Simulation summary

Crystal & Space group & Theory & Bulk modulus [GPa] & Shear modulus [GPa] & Young's modulus [GPa] & experiment \\
\hline
Zr$_{3}$CTe & Cmcm, No. 63 & r²SCAN & 132 & 72 & 182 & - \\
NiLi$_{2}$F$_{4}$ & I4/mmm, No. 139 & r2SCAN+U & 72 & 42 & 106 & - \\
Os$_{7}$Tc$_{2}$C & P-6m2, No. 187 & r²SCAN & 412 & 255 & 633 & - \\
CuSiPS & Pca2$_{1}$, No. 29 & r²SCAN & 95 & 51 & 129 & - \\
Sn$_{3}$Se$_{2}$S$_{4}$ & P-3m1, No. 164 & r2SCAN+rVV10 & 34 & 21 & 52 & - \\
LaVTcB6 & Imm2 & r²SCAN & 233 & 177 & 424 & - \\
NaN3 & Cm & r²SCAN & 25 & 10 & 25 & NaN3 (C2/m): bulk modulus 17.56 GPa (equation of state) \\
Cd$_{4}$CsAs$_{3}$ & P4/mmm, No. 123 & r²SCAN & 30 & 16 & 41 & - \\
LaReH9 & P-6m2 & r²SCAN & 62 & 38 & 94 & - \\
BeLuF$_{5}$ & P4/n, No. 85 & r²SCAN & 27 & 27 & 60 & - \\
Zr3P & Pnma & r²SCAN & 124 & 60 & 154 & - \\
CsCuMoS4 & I-4 & r2SCAN+rVV10 & 23 & 14 & 36 & - \\